When LiIn$_{2}$ [Cmcm, #63] is calculated with DFT-r2SCAN, the formation energy is -0.3 eV/atom. When ordered MoSe$_{1.5}$S$_{0.5}$ [P3m1, #156] is calculated with r2SCAN+D4, the magnetic moment is 0.0 μB/atom. When KHoTi$_{2}$O$_{6}$ [Pbcm, #57] is calculated with DFT-r2SCAN, the formation energy is -3.3 eV/atom. We ran r2SCAN+rVV10 on K2SnCl6 [P21/c] and found that its highest vibration at Γ, without the longitudinal shift is 316 cm⁻¹, its strongest Raman line between 120 and 400 cm⁻¹ is 310 cm⁻¹, its scattering efficiency of the strongest Raman line between 120 and 400 cm⁻¹ is 393.6 10⁻⁹ per cm and steradian, its scattering efficiency of all the Raman lines between 120 and 400 cm⁻¹, longitudinal ones aside is 628.7 10⁻⁹ per cm and steradian and its share of the strongest Raman line between 120 and 400 cm⁻¹ in the spectrum's area is 61 %. In experiments on K2SnCl6 (Fm-3m), the highest zone-centre phonon is 322 cm⁻¹ (powder, Raman spectroscopy). We ran r2SCAN with independent particles and HSE06's gap, at long wavelengths on Cs$_{2}$CdP$_{2}$O$_{7}$ [Pnma, #62] and found that its long-wave birefringence by independent particles is 0.009 and its long-wave refractive index by independent particles is 1.58. We ran r2SCAN+rVV10 on ordered Na$_{0.5}$Li$_{0.5}$NbO$_{3}$ [R3, #146] and found that its volume is 11 Å³/atom. We ran r2SCAN+rVV10 on KCaF3 [Pm-3m] and found that its magnetic moment is 0.0 μB/atom. We ran DFT-r2SCAN on Mg2Si [Fm-3m] and found that its density is 2.00 g/cm³, its energy above competing phases is -85 meV/atom and its cohesive energy is 2.90 eV/atom. As measured, Mg2Si (Fm-3m) has a density of 1.95 g/cm³ (fluorite, calculated from lattice constant). We ran r2SCAN+rVV10 on CsInSCl$_{2}$ [Pnma, #62] and found that its magnetic moment is 0.0 μB/atom. We ran DD-r2SCANH on ordered Na$_{0.5}$Li$_{0.5}$N$_{3}$ [P$\bar{1}$, #2] and found that its excess of the least direct gap over the band gap by DD-r2SCANH is 0.34 eV. When Y$_{3}$NiPt [R3, #146] is calculated with DFT-r2SCAN, the density is 7.38 g/cm³, the energy above competing phases is 49 meV/atom, the cohesive energy is 5.24 eV/atom and the states at Fermi level is 1.15 per eV per atom. When Sr$_{4}$NiPdCu$_{2}$ [P$\bar{6}$m2, #187] is calculated with DFT-r2SCAN, the magnetic moment is 0.0 μB/atom.